Computed values

At the r²SCAN shifted to the HSE06 gap level, Pt4SrP6 (space group No. 15) shows a refractive index at long wavelengths of 3.95, an electronic permittivity of 15.6, a refractive index at 589 nm of 4.67, a birefringence at long wavelengths of 0.128, a birefringence at 589 nm of 0.255 and an onset of direct absorption at 1 per μm of 1.10 eV.

At the r²SCAN+U shifted to the HSE06 gap level, SnFe2BiO6 (space group No. 1) shows a refractive index at long wavelengths of 2.28, an electronic permittivity of 5.22, a refractive index at 589 nm of 2.41, a birefringence at long wavelengths of 0.062, a birefringence at 589 nm of 0.069 and an onset of direct absorption at 1 per μm of 3.06 eV.

At the r²SCAN+rVV10 shifted to the HSE06 gap level, ScLi2Br5 (space group No. 8) shows a refractive index at long wavelengths of 1.71, an electronic permittivity of 2.93, a refractive index at 589 nm of 1.75, a birefringence at long wavelengths of 0.040, a birefringence at 589 nm of 0.045 and a Abbe number of 26.

At the r²SCAN shifted to the HSE06 gap level, LaTaO4 (lanthanum tantalate) (space group No. 61) shows a refractive index at long wavelengths of 2.10, an electronic permittivity of 4.40, a refractive index at 589 nm of 2.15, a birefringence at long wavelengths of 0.043, a birefringence at 589 nm of 0.050 and a Abbe number of 32. Experiment gives LaTaO4 (monoclinic P21/c) an electronic permittivity of 4.63 (ceramic, 300 K, infrared reflectivity fit).

At the r²SCAN shifted to the HSE06 gap level, CaBaAs2O7 (space group No. 2) shows a refractive index at long wavelengths of 1.72, an electronic permittivity of 2.97, a refractive index at 589 nm of 1.74, a birefringence at long wavelengths of 0.015, a birefringence at 589 nm of 0.015 and a Abbe number of 54.

According to r²SCAN+rVV10 shifted to the HSE06 gap, VC10N2H8F3 (space group I222) has a refractive index at long wavelengths of 1.80, an electronic permittivity of 3.24, a refractive index at 589 nm of 1.88, a birefringence at long wavelengths of 0.485, a birefringence at 589 nm of 0.621 and an onset of direct absorption at 1 per μm of 2.82 eV.

According to r²SCAN shifted to the HSE06 gap, Np2CoKS4 (space group No. 63) has a refractive index at long wavelengths of 2.85, an electronic permittivity of 8.15, a refractive index at 589 nm of 2.63, a birefringence at long wavelengths of 0.350, a birefringence at 589 nm of 0.353 and an onset of direct absorption at 1 per μm of 1.30 eV.

According to r²SCAN shifted to the HSE06 gap, Mo2SrBaO8 (space group No. 119) has a refractive index at long wavelengths of 1.85, an electronic permittivity of 3.44, a refractive index at 589 nm of 1.89, a birefringence at long wavelengths of 0.098, a birefringence at 589 nm of 0.105 and a Abbe number of 33.